Simulation summary

tetragonal Mg7MnO8 in P4/mmm, #123, +1% [110] uniaxial strain, lateral dimensions fixed by r2SCAN → net magnetic moment μ 0.31 Bohr magnetons per atom
monoclinic AgIn8Bi2 in C2/m, #12 by r2SCAN (remark: doubtful: it includes the strain energy of another functional's geometry) → ΔEf 0.06 eV atom⁻¹
orthorhombic Ir5Au in Cmmm, #65, (100) biaxial strain, ε = +2% by r2SCAN → largest Au–ligand distance in the first coordination shell 2.861 Å, strain perpendicular to the (100) plane -1.823 %
rock-salt CdSe, applied [110]–[001] shear of +5.4% by HSE06 (remark: doubtful) → calculated smallest valence-to-conduction band gap at the same k-point 1.548 eV [expt.: unstrained CdSe (α, P63mc): band gap = 1.74 eV (298 K)]
C11H7N in P21, +1.5% biaxial strain in the (001) plane by r²SCAN+D3(BJ) → lattice parameter along the a axis 3.909 Å, unit cell dimension b 13.71 Å, cell length c 7.244 Å, ρ 1.332 g/cc, average distance from each atom to its closest neighbor 1.141 Å, shortest bond length from H to its first coordination sphere 1.082 Å
rhombohedral Mg2Cd2S3Se in R3m, #160 by PBEsol+D3 → calculated smallest valence-to-conduction band gap at the same k-point 1.727 eV
cubic MoCo4Pt in F-43m, #216 by r2SCAN (remark: doubtful) → D(E) averaged from about 0.2 eV below to about 0.2 eV above EF 1.173 states/eV per atom, spin polarization P close to the Fermi level -52.22 %, largest local magnetic moment (spin contribution) 1.888 μ_B, orbital magnetic moment μL of the most magnetic species 0.063 μ_B
orthorhombic SbGaO3 in Pnma, #62 by sX-LDA → energy at which optical absorption first reaches 10 per micrometre 3.643 eV, reflectance at 589 nm 18.36 %, optical constant n at 589 nm 2.500, extinction coefficient k at 589 nm 0.000, optical constant n at 193 nm 2.827, extinction coefficient k at 193 nm 1.503
hexagonal BS in P63mc, #186 by LDA → D(E) averaged from about 0.2 eV below to about 0.2 eV above EF 0.322 states/eV per atom, relative energy E_rel (reference: R-3m structure) 807.5 meV per atom
Fe in Fm-3m, +1.5% uniaxial strain along [111] by PET-OMat-S (machine-learned potential) → cell volume per atom 10.6 Å3/atom [expt.: unstrained Fe (Fm-3m): volume = 11.58 Å³/atom (diffraction)]
orthorhombic BAl3P2As2 in Cmm2, #35 by GFN1-xTB (tight binding) (remark: without LO-TO splitting) → maximum zone-center phonon frequency (no LO-TO splitting) 499 cm-1
AuSn4InSb4 in P2 by PBEsol → cell volume per atom 26.4 Å3/atom
rhombohedral Al2CO in R-3m, #166 by MACE-MPA-0 (machine-learned potential) → cell volume per atom 10.3 Å3/atom
tetragonal Au4Zn2Al in I4/mmm, #139 by AM05 (remark: doubtful: it relaxed to a cell whose proportions differ from the given one's by over 8%) → D(E) averaged from about 0.2 eV below to about 0.2 eV above EF 0.289 states/eV per atom
cubic YTiF6 in Fm-3m, #225, +1% (110) biaxial strain, out-of-plane dimension fixed by PBEsol → D(E) averaged from about 0.2 eV below to about 0.2 eV above EF 0.891 states/eV per atom, spin polarization P close to the Fermi level 100 %, largest local magnetic moment (spin contribution) 0.692 μ_B, strain energy Es 2.246 meV per atom, average in-plane stress (σxx + σyy)/2 (tensile > 0) 1.935 GPa
FeNb2S6 in Cm, +1.6% uniaxial strain along [010] by MS0 (remark: doubtful) → directional harmonic mean hole mass ⟨1/mh*⟩⁻¹ 1.942 mₑ
orthorhombic Au2CdSiSe4 in Pmn21, #31 by PBEsol → median photon energy of the optical transitions 3.830 eV
tetragonal PaAsTe in P4/nmm, #129 by LDA → D(E) averaged from about 0.2 eV below to about 0.2 eV above EF 1.400 states/eV per atom
Sc3Se2S2 in C2/m, +2% uniaxial strain along [010], other dimensions held by PET-OMat-S (machine-learned potential) → strain energy Es 2.898 meV per atom, applied uniaxial stress (σ > 0 for tension) 2.058 GPa
cubic Pb2SnTiO6 in Fm-3m, #225 by PBEsol → ΔEf -1.94 eV atom⁻¹
orthorhombic MnCo5Tl6 in Cmmm, #65 by r2SCAN → net magnetic moment μ 0.93 Bohr magnetons per atom
triclinic C6H8O4 in P1, #1, (010) biaxial strain, ε = +3.6% by SCAN+rVV10 (remark: doubtful) → directional harmonic mean hole mass ⟨1/mh*⟩⁻¹ 4.596 mₑ
orthorhombic ReRu3Co2 in Amm2, #38, in the MnRu3Co2 lattice by r2SCAN → D(E) averaged from about 0.2 eV below to about 0.2 eV above EF 0.884 states/eV per atom
Zr6ZnBi2 in P-62m by r2SCAN → cell volume per atom 22.8 Å3/atom
trigonal Sn4Pb2STe5 in P3m1, #156 by r2SCAN → cell volume per atom 31.8 Å3/atom
CaGaGe in P63/mmc by WC → D(E) averaged from about 0.4 eV below to about 0.4 eV above EF 0.223 states/eV per atom
BaZn2 in Imma by r2SCAN → θD from elastic constants 133.3 K
triclinic SnSiGeO6 in P1, #1, (010) biaxial strain, ε = +0.8% by PET-MAD-S 1.6 (machine-learned potential) → cell volume per atom 14.7 Å3/atom
trigonal CsKZn2Bi2 in P-3m1, #164 by B1WC → cell volume per atom 35.3 Å3/atom
orthorhombic Mg3TeSe2 in Immm, #71, (010) biaxial strain, ε = -1% by GLLB-SC → electron effective mass 0.31 mₑ
tetragonal Co2Pd2Cu in I4mm, #107 by PBEsol → D(E) averaged from about 0.2 eV below to about 0.2 eV above EF 0.820 states/eV per atom, spin polarization P close to the Fermi level -53.20 %, largest local magnetic moment (spin contribution) 1.824 μ_B
AgNCO in R3m by DD-RSH-CAM → calculated band gap 5.47 eV